Simulation summary

## Fe4Ni4Rh5 [I4/m]
DFT-r2SCAN results
formation energy per atom: -0.08 eV atom⁻¹

## cesium lithium titanium sulfide Cs2Li2TiS4 [P42/mcm]
r2SCAN+rVV10 results
formation energy per atom: -1.63 eV atom⁻¹

## Cs5SiAs3 [Pnma]
r2SCAN+rVV10 results
formation energy per atom: -0.63 eV atom⁻¹

## Mg3Pd3Zn2 [Immm]
DFT-r2SCAN results
formation energy per atom: -0.57 eV atom⁻¹

## SrAgTeBr [R-3m]
r2SCAN+rVV10 results
formation energy per atom: -1.41 eV atom⁻¹

## TaNbInC [P-3m1]
DFT-r2SCAN results
formation energy per atom: -0.49 eV atom⁻¹

## Li4CrO(PO4)2 [P-1]
r2SCAN+U results
formation energy per atom: -2.49 eV atom⁻¹

## C17H14ClN3O4 [C2/c]
r2SCAN+rVV10 results
formation energy per atom: -0.04 eV atom⁻¹

## BaMg3Ag intermetallic [P21/m]
DFT-r2SCAN results
formation energy per atom: -0.11 eV atom⁻¹

## FrPu2Cl6 [C2/m]
r2SCAN+U results
formation energy per atom: -2.38 eV atom⁻¹

## rubidium praseodymium actinium selenide Rb3PrAc2Se6 [C2/m]
r2SCAN+rVV10 results
formation energy per atom: -2.06 eV atom⁻¹

## HfFe4Pd intermetallic [F-43m]
DFT-r2SCAN results
formation energy per atom: -0.17 eV atom⁻¹

## Hf3Fe8Al intermetallic [R3m]
DFT-r2SCAN results
formation energy per atom: -0.23 eV atom⁻¹

## V2Fe3Pt4 [C2/m]
DFT-r2SCAN results
formation energy per atom: -0.45 eV atom⁻¹

## TlAg(BF4)2 [R-3]
DFT-r2SCAN results
formation energy per atom: -2.66 eV atom⁻¹

## rubidium beryllium arsenide Rb4BeAs2 [R-3m]
r2SCAN+rVV10 results
formation energy per atom: -0.53 eV atom⁻¹

## Yb3Cu3(TeO3)4Cl6 [P2/c]
r2SCAN+rVV10 results
formation energy per atom: -1.76 eV atom⁻¹

## La2Pd4InSn intermetallic [P-3m1]
DFT-r2SCAN results
formation energy per atom: -0.86 eV atom⁻¹

## ZrAl intermetallic [Pbcm]
DFT-r2SCAN results
formation energy per atom: -0.50 eV atom⁻¹
measured: ZrAl (Cmcm): formation enthalpy = -106 kJ/mol (Knudsen effusion)

## Sc12C5S [C2/m]
DFT-r2SCAN results
formation energy per atom: -0.70 eV atom⁻¹

## Cs6NiSi2S8 [P-1]
r2SCAN+rVV10 results
formation energy per atom: -1.29 eV atom⁻¹

## Pa2N2Po [I4/mmm]
DFT-r2SCAN results
formation energy per atom: -1.70 eV atom⁻¹

## C10H16Br2N2Ni [P-1]
r2SCAN+rVV10 results
formation energy per atom: -0.18 eV atom⁻¹

## Mn2TaGa intermetallic [P4/mmm]
DFT-r2SCAN results
formation energy per atom: -0.16 eV atom⁻¹